DFT results

- tetragonal NiAgIn₄ (space group P4/mmm, #123), P = 3 GPa: r²SCAN-L D(E) averaged from about 0.2 eV below to about 0.2 eV above EF 0.374 states/eV per atom
- monoclinic AgCuGa (space group Cc, #9): LDA (VWN) D(E) averaged from about 0.2 eV below to about 0.2 eV above EF 0.285 states/eV per atom
- orthorhombic Ta₂FeCoPt₄ (space group Cmmm, #65): rMS-RPBEl D(E) averaged from about 0.2 eV below to about 0.2 eV above EF 0.368 states/eV per atom, spin polarization near EF -23.19 %, largest local spin magnetic moment μ_spin 2.398 Bohr magnetons
- LaLuS2 (space group R3m): rSCAN D(E) averaged from about 0.2 eV below to about 0.2 eV above EF 0.272 states/eV per atom
- tetragonal Sr₂Mn₃As₂O₂ (space group I4̄m2, #119): vdW-DF D(E) averaged from about 0.2 eV below to about 0.2 eV above EF 0.431 states/eV per atom, spin polarization near EF -33.95 %, largest local spin magnetic moment μ_spin 4.024 Bohr magnetons; vs lab value: Sr2Mn3As2O2 (I4/mmm): ordered moment 3.4 μB (for Mn, 4 K, neutron powder diffraction)
- tetragonal AgCu₂Al (space group P4/mmm, #123): DFT-HSE06 D(E) averaged from about 0.2 eV below to about 0.2 eV above EF 0.225 states/eV per atom, average band velocity magnitude at EF 13.65 10⁵ m/s
- monoclinic Lu₂ScZrP₄ (space group P2/m, #10): revTPSS D(E) averaged from about 0.2 eV below to about 0.2 eV above EF 0.213 states/eV per atom
- tetragonal Rh₂ZnIn (space group P4/mmm, #123), (110) plane strained biaxially by -2%: SCAN D(E) averaged from about 0.2 eV below to about 0.2 eV above EF 0.295 states/eV per atom, average band velocity magnitude at EF 6.749 10⁵ m/s
- cubic iron monosilicide (FeSi) (space group Pm3̄m, #221), +2% (110) biaxial strain, out-of-plane dimension fixed: DFT (LDA) (remark: doubtful: the average over energy may be far from the value at the Fermi level itself, and can even change the other way) D(E) averaged from about 0.2 eV below to about 0.2 eV above EF 0.378 states/eV per atom
- trigonal CsKAsF₆ (space group P3m1, #156): DFT-PBEsol D(E) averaged from about 0.2 eV below to about 0.2 eV above EF 0.489 states/eV per atom, isotropic shear modulus μ (Hill approximation) 7.13 GPa, Young's modulus (Voigt–Reuss–Hill average) 17.86 GPa, second-order elastic constant C11 35.06 GPa, second-order elastic constant C12 13.64 GPa, second-order elastic constant C13 7.78 GPa
- hexagonal RuNi₂Cu (space group P6̄m2, #187), (112̄0) plane strained biaxially by +1%: r²SCAN+rVV10 D(E) averaged from about 0.2 eV below to about 0.2 eV above EF 0.989 states/eV per atom, average band velocity magnitude at EF 3.455 10⁵ m/s, E(ε) − E(0) 2.991 meV/atom, average in-plane normal stress (+ tensile, − compressive) 4.010 GPa
- NbMoRhAl (space group P4mm): DFT-HSE06 D(E) averaged from about 0.2 eV below to about 0.2 eV above EF 0.721 states/eV per atom, average band velocity magnitude at EF 3.379 10⁵ m/s
- tetragonal Nb₂Ga (space group I4/mmm, #139): DFT-r2SCAN D(E) averaged from about 0.2 eV below to about 0.2 eV above EF 0.931 states/eV per atom, average band velocity magnitude at EF 2.819 10⁵ m/s, Drude plasma energy ħω_p averaged over directions 3.778 eV, intraband plasma frequency ωp (E ∥ ab) 3.486 eV, Drude plasma energy ħω_p along the c axis 4.304 eV, mean ρ0 × λ over crystal directions 11.19 10⁻¹⁶ Ω m²
- tetragonal Zr₃In₂Si (space group P4/mmm, #123), in the Zr₃In₂Al lattice: r²SCAN+SOC D(E) averaged from about 0.2 eV below to about 0.2 eV above EF 0.557 states/eV per atom
- hexagonal CdAgBi (space group P6₃mc, #186): PBEsol+SOC D(E) averaged from about 0.2 eV below to about 0.2 eV above EF 0.328 states/eV per atom
- monoclinic Ba₄PtP (space group P2/m, #10), (010) plane strained biaxially by +0.5%: rSCAN D(E) averaged from about 0.2 eV below to about 0.2 eV above EF 0.639 states/eV per atom
- cubic TiTaNb₂ (space group F4̄3m, #216), in the TiTaW₂ lattice: DFT-r2SCAN D(E) averaged from about 0.2 eV below to about 0.2 eV above EF 1.587 states/eV per atom, average band velocity magnitude at EF 4.565 10⁵ m/s
- orthorhombic Cd₃Cu (space group Pmm2, #25), in the Ag₃Cu lattice: SOGGA D(E) averaged from about 0.2 eV below to about 0.2 eV above EF 0.219 states/eV per atom
- tetragonal CaFe₂Al₃ (space group P4/mmm, #123), in the CaRu₂Al₃ lattice: HISS D(E) averaged from about 0.2 eV below to about 0.2 eV above EF 0.202 states/eV per atom, spin polarization near EF -6.72 %, largest local spin magnetic moment μ_spin 2.793 Bohr magnetons
- trigonal Si₅C (space group P3m1, #156), (0001) plane strained biaxially by +0.8%: DFT-r2SCAN D(E) averaged from about 0.2 eV below to about 0.2 eV above EF 0.049 states/eV per atom, E(ε) − E(0) 1.411 meV/atom, average in-plane normal stress (+ tensile, − compressive) 1.743 GPa
- tetragonal CaSc₂Pd₃ (space group P4/mmm, #123): r²SCAN+rVV10 D(E) averaged from about 0.2 eV below to about 0.2 eV above EF 0.575 states/eV per atom
- tetragonal LaScGa₂ (space group P4/mmm, #123), under uniaxial strain of +1% in the [001] direction, other dimensions fixed: DFT (LDA) D(E) averaged from about 0.2 eV below to about 0.2 eV above EF 0.597 states/eV per atom, average band velocity magnitude at EF 3.658 10⁵ m/s, E(ε) − E(0) 0.786 meV/atom, axial stress under uniaxial loading (tensile positive) 1.254 GPa
- YLa (space group P-3m1): WC (remark: doubtful) D(E) averaged from about 0.2 eV below to about 0.2 eV above EF 1.979 states/eV per atom, average band velocity magnitude at EF 1.933 10⁵ m/s
- tetragonal Sc₂Zn (space group I4/mmm, #139): DFT-PBEsol D(E) averaged from about 0.2 eV below to about 0.2 eV above EF 1.418 states/eV per atom, average band velocity magnitude at EF 1.841 10⁵ m/s, isotropic shear modulus μ (Hill approximation) 41.69 GPa, Young's modulus (Voigt–Reuss–Hill average) 104.3 GPa, second-order elastic constant C11 108.8 GPa, second-order elastic constant C12 44.83 GPa